[rVV10] MgHg2Zn5Se8 (P3m1) (remark: doubtful: the gap is so narrow that the bands may be crossed or inverted): calculated minimum vertical band gap = 0.021 eV
[HSE06 hybrid DFT] orthorhombic Ag2GeS2Te (Imm2, no. 44): calculated minimum vertical band gap = 0.965 eV, hole effective mass (harmonic mean over directions) = 0.267 mₑ
[GW (G0W0@r2SCAN)] monoclinic SnZrHfS6 (Cm, no. 8), -1% biaxial strain in the (001) plane: calculated minimum vertical band gap = 2.334 eV
[DFT (PBEsol)] Si4C3Ge (I-42m), +1.6% uniaxial strain along [001], other dimensions held (remark: doubtful: the gap is so narrow that the bands may be crossed or inverted): calculated minimum vertical band gap = 0.135 eV
[HSE06 hybrid DFT] Ga4SiO8 (C2/m), +1.5% biaxial strain in the (001) plane: calculated minimum vertical band gap = 4.389 eV
[PBEsol+D3] SnC (P42/mnm), +0.5% uniaxial strain along [001] (remark: doubtful: the pseudopotential, basis or grid may have caused an error): calculated minimum vertical band gap = 1.649 eV
[HSE06 hybrid DFT] Ta2O5 (Cmmm), +2.4% biaxial strain in the (100) plane: calculated minimum vertical band gap = 4.129 eV, energy relative to the unstrained structure = 24.95 meV atom⁻¹, average in-plane stress (σxx + σyy)/2 (tensile > 0) = 11.61 GPa; vs observed: unstrained Ta2O5 (Amm2): band gap 4.0 eV (powder, diffuse reflectance)
[HISS] trigonal Sn2HfS2Se4 (P3m1, no. 156): calculated minimum vertical band gap = 1.964 eV
[HISS] monoclinic AuAgBa2Sb2 (Pc, no. 7), +1% uniaxial strain along [100], other dimensions held: calculated minimum vertical band gap = 0.617 eV, energy relative to the unstrained structure = 0.719 meV atom⁻¹, uniaxial stress σ (positive in tension) = 0.721 GPa
[DD-r2SCANH] alpha-cristobalite SiO2 (P41212): calculated minimum vertical band gap = 10.50 eV; vs observed: SiO2 (P42/mnm): optical gap 8.75 eV (single crystal, 290 K, optical absorption threshold)
[HSE06 hybrid DFT] trigonal Ag2KRbTe2 (P-3m1, no. 164): calculated minimum vertical band gap = 1.303 eV
[DFT-LDA] tetragonal Zn2HgMg2S5 (I-4m2, no. 119), at 1.5 GPa: calculated minimum vertical band gap = 1.500 eV
[M06-SX] wurtzite gallium monophosphide (P6_3mc, no. 186), +0.75% biaxial strain in the (10-10) plane: calculated minimum vertical band gap = 2.301 eV; vs observed: GaP (P63mc): band gap 2.19 eV (nanostructure, film, 10 K, photoluminescence excitation)
[HSE06 hybrid DFT] monoclinic LaAcCs2S3O (Pm, no. 6): calculated minimum vertical band gap = 3.435 eV
[DFT-LDA] tetragonal In2K3Cl5 (I4/mmm, no. 139): calculated minimum vertical band gap = 1.878 eV
[HSE06 hybrid DFT] Ruddlesden-Popper Ba2SnO4 (I4/mmm): calculated minimum vertical band gap = 4.808 eV
[HSE06 hybrid DFT] Sn5S2Se2Te (R3m), -1.2% biaxial strain in the (10-10) plane: calculated minimum vertical band gap = 0.277 eV, energy relative to the unstrained structure = 1.290 meV atom⁻¹, average in-plane stress (σxx + σyy)/2 (tensile > 0) = -0.630 GPa
[mTASK] rhombohedral Cd3Mg2Se3Te2 (R3m, no. 160), -2.4% uniaxial strain along [0001]: calculated minimum vertical band gap = 1.897 eV
[HSE06 hybrid DFT] monoclinic Mg5S4Se (C2/m, no. 12): calculated minimum vertical band gap = 3.509 eV
[DD-r2SCANH] PbGe3Si2N8 (R-3m): calculated minimum vertical band gap = 2.179 eV
[evGW@r2SCAN] cubic CdInF3 (Pm-3m, no. 221): calculated minimum vertical band gap = 6.289 eV
[DD-PBE0] monoclinic AlAuS2 (P2/c, no. 13), +2.25% uniaxial strain along [001]: calculated minimum vertical band gap = 2.326 eV
[evGW@r2SCAN] Cu2ZnSnS3Se (P1), -1% uniaxial strain along [010]: calculated minimum vertical band gap = 0.622 eV
[rev-vdW-DF2] r-BS (R-3m): calculated minimum vertical band gap = 3.168 eV